* Ca3ZnO [Pm-3m, #221]: r²SCAN+SOC calculated energy gap 0.00 eV
* lead selenide [Cmcm, #63]: r²SCAN+rVV10 volume per atom 28.5 Å3/atom [measured: PbSe (Fm-3m): volume 28.71 Å³/atom (diffraction)]
* CH7P7O4 [Pc, #7], +2% biaxial strain in the (100) plane, other dimensions held: r²SCAN+D3(BJ) conduction-band effective mass 2.50 m0
* TaPtS2Se2 [Cm, #8]: HSE06+D3(BJ) calculated energy gap 0.00 eV
* CsMg2Pb2As3 [Pmmm, #47]: PET-MAD-S 1.6 (machine-learned potential) (remark: without LO-TO splitting) highest optical phonon frequency at Γ 259 1/cm
* Ga3NAs2 [I-4m2]: LDA formation energy -0.20 eV per atom
* Ta2Se3 [P21/m], -1.5% biaxial strain in the (100) plane: r²SCAN average DOS within approximately ±0.2 eV of the Fermi level 0.366 states/eV per atom, E(ε) − E(0) 4.708 meV atom⁻¹, mean in-plane normal stress in the tension-positive convention -2.714 GPa
* GeSe [P63/mmc]: optB88-vdW calculated energy gap 0.00 eV [measured: GeSe (orthorhombic): band gap 1.2 eV (approximate value)]
* C2Cl4N3As [Cmcm], on the lattice of C2Cl4N3P: r²SCAN+D3(BJ) average distance from each atom to its closest neighbor 1.603 Å, ⟨d⟩ from the As site to its 2 NNs 1.777 Å
* Mo7Pt [P4/mmm, #123]: EAM (force field) minimum optical phonon frequency ω_min at the Γ point (imaginary modes negative) 114.5 1/cm
* Rb2CaMgSb2 [P-4m2, #115], +0.5% uniaxial strain along [001]: PBEsol volume per atom 36.4 Å3/atom
* YLuTa2N4O2 [Fmm2, #42]: HSE06 conduction-band effective mass 0.43 m0